We ran PBE0 on Ag3VO4 (silver orthovanadate) in C2/c (r2SCAN-optimized structure) and found that its calculated minimum vertical gap between the valence and conduction bands is 3.18 eV. When Cs2HgSn3S8 in P2_12_12_1 (structure relaxed with r2SCAN+rVV10) is calculated with G0W0 from r2SCAN, plus r2SCAN's shift by spin-orbit coupling, the calculated minimum vertical gap between the valence and conduction bands is 3.08 eV. Experiment gives it a band gap of 2.72 eV (orthorhombic). When orthorhombic GeS2 in Fdd2 is calculated with HSE06+D3, the calculated minimum vertical gap between the valence and conduction bands is 3.63 eV. When Tl6SI4 in P4/mnc (on the r2SCAN+rVV10 structure) is calculated with G0W0 from PBE, the calculated minimum vertical gap between the valence and conduction bands is 2.41 eV. Measurements on it find a band gap of 2.04 eV (direct). We ran r²SCAN on diamond cubic silicon in Fd-3m and found that its calculated minimum vertical gap between the valence and conduction bands is 2.76 eV. Measurements on it find a smallest direct gap of 3.3 eV (298 K). We ran r2SCAN+D4 on (NH4)6Sb4(SO4)3F12 in P3 and found that its calculated minimum vertical gap between the valence and conduction bands is 4.54 eV. We ran HISS on RbPSe6 in Pca21 (on the r2SCAN+rVV10 structure) and found that its calculated minimum vertical gap between the valence and conduction bands is 3.04 eV. We ran optB88-vdW on PbCrO4 (lead chromate) in P2_1/c and found that its calculated minimum vertical gap between the valence and conduction bands is 1.90 eV. When it is measured, the band gap is 2.3 eV. We ran r2SCAN0 on Ba2ZrS4 in I4/mmm and found that its calculated minimum vertical gap between the valence and conduction bands is 2.46 eV. When Tl2Hg3Se4 in C2/c (on the r2SCAN+rVV10 structure) is calculated with CAM-B3LYP, the calculated minimum vertical gap between the valence and conduction bands is 4.36 eV. Measurements on it find an optical gap of 1.57 eV (at an unstated temperature). We ran HISS on YAG (yttrium aluminum garnet) in Ia-3d (r2SCAN-optimized structure) and found that its calculated minimum vertical gap between the valence and conduction bands is 7.13 eV. As measured, it has an optical gap of 6.5 eV (295 K, absorption onset). When Pb2MnO4 in P-421c is calculated with revPBE, the calculated minimum vertical gap between the valence and conduction bands is 1.46 eV. We ran r2SCAN0 on spinel CdCr2O4 in Fd-3m and found that its calculated minimum vertical gap between the valence and conduction bands is 5.56 eV. We ran r2SCAN+D3 on celestine (strontium sulfate) in Pnma and found that its calculated minimum vertical gap between the valence and conduction bands is 7.14 eV. When SrMg3SiN4 in I4_1/a (r2SCAN-optimized structure) is calculated with HISS, the calculated minimum vertical gap between the valence and conduction bands is 4.89 eV. We ran LAK on Ag3PO4 (silver(I) phosphate) in P-43n and found that its calculated minimum vertical gap between the valence and conduction bands is 0.90 eV. When SeO2 (selenium(IV) oxide) in P4_2/mbc is calculated with HSE06+D3, the calculated minimum vertical gap between the valence and conduction bands is 5.46 eV. When tetragonal thallium indium diselenide is calculated with HSE06, the calculated minimum vertical gap between the valence and conduction bands is 1.24 eV. In the lab, it shows a smallest direct gap of 1.36 eV (TlSe type, single crystal, forbidden direct transition, extrapolated to zero pressure, optical absorption). When rutile TiO2 in P42/mnm (on the r2SCAN structure) is calculated with r2SCAN0, the calculated minimum vertical gap between the valence and conduction bands is 4.42 eV. In experiments on TiO2 (P42/mnm), the smallest direct gap is 3.2 eV (rutile). When K2EuSiSe5 in P21/c is calculated with B3LYP, the calculated minimum vertical gap between the valence and conduction bands is 2.40 eV. When K2EuSiSe5 (P21/c) is measured, the band gap is 2.0 eV (monoclinic). When tetragonal CsAuCl3 perovskite is calculated with r²SCAN, the calculated minimum vertical gap between the valence and conduction bands is 0.81 eV. We ran r2SCAN0 on Pd(IO3)2 (palladium iodate) in Pbca and found that its calculated minimum vertical gap between the valence and conduction bands is 4.21 eV. When alpha-sodium thiophosphate is calculated with B3LYP, the calculated minimum vertical gap between the valence and conduction bands is 3.80 eV. Measurements on Na3PS4 (P-421c) find a band gap of 4.05 eV (powder, UV-vis diffuse reflectance). We ran B3LYP on scheelite-type calcium tungsten oxide and found that its calculated minimum vertical gap between the valence and conduction bands is 6.03 eV.